Simulation summary

cubic double perovskite BYNO, +1.6% biaxial strain in the (001) plane
functional: r2SCAN
density: 5.920 g/cm^3
average nearest-neighbor distance: 2.225 Å
shortest center-to-vertex distance in the Y coordination polyhedron: 2.214 Å
maximum distance from Y to its first-shell neighbors: 2.278 Å
out-of-plane strain normal to (001): -0.780 %
expt.: unstrained Ba2YNbO6 (Fm-3m): density 6.11 g/cm³

Sn₃In₂Se₆ in P3̄1m
functional: r2SCAN
density: 5.793 g/cm^3
average nearest-neighbor distance: 2.865 Å
unit-cell edge length a: 6.999 Å
length of lattice vector c: 7.158 Å
average In-site bond length (6 nearest neighbors): 2.825 Å

Zr₃Hf₂TiGe₂P in Amm2, Amm2 order with 33% unlike pairs
functional: r2SCAN
density: 8.469 g/cm^3
average nearest-neighbor distance: 2.696 Å
unit-cell edge length a: 7.500 Å
unit-cell parameter b: 12.43 Å
length of lattice vector c: 7.193 Å

zircon-type lutetium phosphate
functional: HSE06
density: 6.457 g/cm^3
average nearest-neighbor distance: 1.658 Å
unit-cell edge length a: 6.826 Å
length of lattice vector c: 5.961 Å
average P-site bond length (4 nearest neighbors): 1.534 Å
expt.: density 6.53 g/cm³, a = 6.79, c = 5.956 Å (298 K, diffraction)

Mg₂RuFeO₆ in R3, R3 order with 54% unlike pairs
functional: r2SCAN
density: 4.829 g/cm^3
average nearest-neighbor distance: 1.947 Å
unit-cell edge length a: 5.097 Å
length of lattice vector c: 27.65 Å

Pt₃Ni₃GeSi₅ in P4mm
functional: r2SCAN
density: 10.10 g/cm^3
average nearest-neighbor distance: 2.353 Å
unit-cell edge length a: 3.318 Å
length of lattice vector c: 14.55 Å
average first-shell bond length around the Pt site: 2.633 Å

Cd2HgTe3 in P3m1
functional: r2SCAN
density: 6.326 g/cm^3
average nearest-neighbor distance: 2.841 Å
unit-cell edge length a: 4.645 Å
length of lattice vector c: 11.36 Å
average Te-site bond length (4 nearest neighbors): 2.842 Å

Ag₃HgSe₂ in R32
functional: r2SCAN
density: 8.357 g/cm^3
average nearest-neighbor distance: 2.782 Å
unit-cell edge length a: 7.028 Å
length of lattice vector c: 9.504 Å
average Hg-site bond length (2 nearest neighbors): 2.870 Å

Nb₂PtNiCu₂Al₂ in P4̄m2
functional: r2SCAN
density: 9.027 g/cm^3
average nearest-neighbor distance: 2.619 Å
unit-cell edge length a: 4.266 Å
length of lattice vector c: 6.275 Å
average Nb-site bond length (14 nearest neighbors): 2.824 Å

HfZr₄MoSi₄ in P4/m
functional: r2SCAN
density: 7.025 g/cm^3
average nearest-neighbor distance: 2.598 Å
unit-cell edge length a: 6.886 Å
length of lattice vector c: 3.747 Å
average Zr-site bond length (6 nearest neighbors): 2.775 Å

CoNi₃Ag₄ in R3m
functional: r2SCAN
density: 9.814 g/cm^3
average nearest-neighbor distance: 2.625 Å
unit-cell edge length a: 2.712 Å
length of lattice vector c: 53.12 Å
average Ag-site bond length (12 nearest neighbors): 2.747 Å

NbCu2Al in Fm-3m
functional: r2SCAN
density: 7.354 g/cm^3
average nearest-neighbor distance: 2.626 Å
unit-cell edge length a: 6.065 Å
average Cu-site bond length (8 nearest neighbors): 2.626 Å

MgIn₂SnAs₄ in P1
functional: HSE06
density: 4.988 g/cm^3
average nearest-neighbor distance: 2.608 Å
unit-cell edge length a: 7.422 Å
unit-cell parameter b: 7.425 Å
length of lattice vector c: 8.603 Å

CoPd in P4/nmm
functional: PBEsol
density: 10.90 g/cm^3
average nearest-neighbor distance: 2.504 Å
unit-cell edge length a: 2.644 Å
length of lattice vector c: 7.206 Å
average Pd-site bond length (12 nearest neighbors): 2.679 Å

Ni₃Sn₄ in P3̄m1
functional: r2SCAN
density: 8.165 g/cm^3
average nearest-neighbor distance: 2.570 Å
unit-cell edge length a: 3.783 Å
length of lattice vector c: 10.68 Å
average Ni-site bond length (6 nearest neighbors): 2.581 Å
expt.: Ni3Sn4 (C2/m): density 8.65 g/cm³ (298 K)

CoAu₃In₃Sn in Pmm2, spins alternating (100) planes
functional: PBEsol
density: 11.90 g/cm^3
average nearest-neighbor distance: 2.714 Å

beryllium silicon nitride in Pmn2₁
functional: r2SCAN
density: 3.179 g/cm^3
average nearest-neighbor distance: 1.706 Å
expt.: BeSiN2 (wurtzite, P63mc): density 3.24 g/cm³ (X-ray density)

FeCo₂Ru₅ in Cmmm
functional: PBEsol
remark: not the ground state
density: 11.53 g/cm^3
average nearest-neighbor distance: 2.559 Å
unit-cell edge length a: 7.278 Å
unit-cell parameter b: 7.345 Å
length of lattice vector c: 3.659 Å
average Ru-site bond length (12 nearest neighbors): 2.588 Å

Li₄Zn₃ in R3̄m, started as C2/m
functional: r2SCAN
density: 3.668 g/cm^3
average nearest-neighbor distance: 2.581 Å
unit-cell edge length a: 4.362 Å
length of lattice vector c: 18.45 Å
minimum distance from Zn to any other atom: 2.575 Å

TiAgAl in P63/mmc
functional: PBEsol
density: 6.261 g/cm^3
average nearest-neighbor distance: 2.655 Å
unit-cell edge length a: 4.439 Å
length of lattice vector c: 5.679 Å
average Ag-site bond length (11 nearest neighbors): 2.813 Å

In₇Zn₅ in Pmm2
functional: r2SCAN
density: 7.330 g/cm^3
average nearest-neighbor distance: 2.861 Å
unit-cell edge length a: 3.083 Å
unit-cell parameter b: 9.202 Å
length of lattice vector c: 9.028 Å
average Zn-site bond length (12 nearest neighbors): 3.027 Å

Cu₂AlBO₄ in I4̄
functional: r2SCAN
density: 5.034 g/cm^3
average nearest-neighbor distance: 1.677 Å
unit-cell edge length a: 4.421 Å
length of lattice vector c: 7.727 Å
average Cu-site bond length (4 nearest neighbors): 2.113 Å

C₁₆H₄F₆P₂S₂ in P1̄
functional: HSE06+D3
density: 1.887 g/cm^3
average nearest-neighbor distance: 1.337 Å
unit-cell edge length a: 3.924 Å
unit-cell parameter b: 6.175 Å
length of lattice vector c: 16.13 Å
average P-site bond length (2 nearest neighbors): 1.738 Å

AgAuIn3 in P2/m
functional: r2SCAN
density: 9.339 g/cm^3
average nearest-neighbor distance: 2.842 Å
unit-cell edge length a: 6.177 Å
unit-cell parameter b: 4.605 Å
length of lattice vector c: 8.125 Å
β (conventional cell): 92.24 deg